Computed values

Q: What does DFT-PBEsol give for ordered CdBiS$_2$I$_{0.5}$Br$_{0.5}$ [Cm, no. 8] (+3.6% biaxial strain in the (001) plane)?
A: The hole mass (harmonic mean over directions) is 1.134 m_e, the energy relative to the unstrained cell is 12.34 meV/atom and the mean in-plane stress, positive in tension is 2.119 GPa.

Q: What does DFT-PBEsol give for ordered KSn$_{0.5}$Ge$_{0.5}$Cl$_3$ [Pm, no. 6] (+1.5% biaxial strain in the (100) plane, other dimensions held)?
A: The computed band gap is 2.76 eV.

Q: What does SevenNet-l3i5 (machine-learned potential) give for TeMoO6 [P4mm] (on the lattice of WMoO6) (remark: without LO-TO splitting)?
A: The top optical phonon is 840 cm⁻¹.

Task: estimate the PET-OMat-S (machine-learned potential) result for MgLi$_2$SiS$_4$ [Pmn2$_1$, no. 31].
Answer: shear modulus (Hill average) 17.72 GPa, Young's modulus (Hill average) 46.50 GPa, Poisson's ratio (Hill average) 0.312, longitudinal speed of sound in a polycrystal 5.736 km/s, transverse speed of sound in a polycrystal 2.998 km/s and elastic Debye temperature 365.0 K

Q: What does DFT-PBE give for Fe$_2$Pt$_3$Ni$_3$ [Cmmm, no. 65] (+3% uniaxial strain along [010])?
A: The volume is 13.3 Å³ per atom.

Q: What does r2SCAN+D3(BJ) give for Sc$_2$TaVO$_8$ [I$\bar{4}$, no. 82]?
A: The volume is 10.6 Å³ per atom.

Task: estimate the DFT (LDA) result for NaFeO$_2$ [R$\bar{3}$m, no. 166] (spins alternating (10-11) planes) (remark: doubtful).
Answer: density of states within about 0.4 eV of the Fermi level 0.713 states/eV per atom

When CrN (phase not stated) is measured, the ordered moment is 2.4 μB (for Cr, 77 K).
Task: estimate the DFT-PBEsol result for CrN [I4/mmm].
Answer: largest spin moment on one atom 2.133 μB

Q: What does DFT (LDA) give for ordered Rb$_3$P$_{0.5}$As$_{0.5}$ [P$\bar{6}$m2, no. 187] (remark: doubtful: it includes the strain energy of another functional's geometry)?
A: The energy of formation is -0.25 eV per atom.

Experimentally, unstrained AuMn (body-centred tetragonal, c/a < 1, P4/mmm) has an ordered moment of 4.2 μB (for Mn).
Task: estimate the DFT (LDA) result for AuMn [Pm$\bar{3}$m, no. 221] (on the lattice of VMn).
Answer: density of states at the Fermi level 1.460 states/eV per atom, mean Fermi velocity 3.523 10⁵ m/s, spin polarisation near the Fermi level -18.22 % and largest spin moment on one atom 2.073 μB

Q: What does PET-MAD-S 1.6 (machine-learned potential) give for an ultrathin sheet of BiSbTe$_3$ (+1% biaxial strain in its plane)?
A: The energy relative to the unstrained cell is 1.130 meV/atom and the mean in-plane stress, positive in tension is 0.552 N/m.

When WSSe (alloy, P63/mmc) is measured, the optical gap is 1.77 eV (1 layer, micro-photoluminescence peak).
Task: estimate the rVV10 result for WSSe [P$\bar{6}$m2, no. 187].
Answer: computed smallest direct gap 0.785 eV

Measurements on Pt3Pb (Pm-3m) find a = 4.058 Å (L1_2).
Task: estimate the DFT-PBE result for L12 Pt3Pb [Pm-3m].
Answer: density 18.68 g/cm³, mean distance to the nearest neighbour 2.920 Å, lattice constant a 4.130 Å and mean distance from the Pb site to its 12 nearest neighbours 2.920 Å

Task: estimate the SevenNet-l3i5+D3(BJ) (machine-learned potential) result for SbY$_3$O$_6$ [R3, no. 146].
Answer: energy of formation -2.96 eV per atom

Task: estimate the DFT (r2SCAN) result for IrCu [Pm$\bar{3}$m, no. 221].
Answer: volume 12.9 Å³ per atom

Task: estimate the DFT-PBE result for TiTaCAl [R3m].
Answer: density 7.761 g/cm³, mean distance to the nearest neighbour 2.325 Å, lattice constant a 3.067 Å, lattice constant c 21.10 Å and mean distance from the Al site to its 12 nearest neighbours 2.988 Å